{"formula": "CdZnS2 (11-20)", "sg": "No. 160", "case": "7.9 Å thick layer", "xc": "HSE06 hybrid DFT", "electron affinity (EA) [eV]": 3.6}
{"formula": "boron arsenide", "sg": "No. 194", "case": "atomically thin sheet, 4L", "xc": "HSE06 hybrid DFT", "computed minimum vertical band gap [eV]": 0.313, "expt.": "bulk BAs (zinc blende, F-43m): smallest direct gap 4.12 eV (300 K, spectroscopic ellipsometry)"}
{"formula": "Ga2NP", "sg": "No. 160", "xc": "DFT (PBE)", "volume per atom [A^3/atom]": 16}
{"formula": "IrCoAl2", "case": "(110) film, about 8 Å thick, with Pt for the outermost Al", "xc": "DFT (PBEsol)", "mean distance to the closest neighbouring atom [angstrom]": 2.495, "thickness d from the bottommost to the topmost atom [angstrom]": 6.671, "nearest-neighbour separation between a substitutional atom and the host film [angstrom]": 2.522}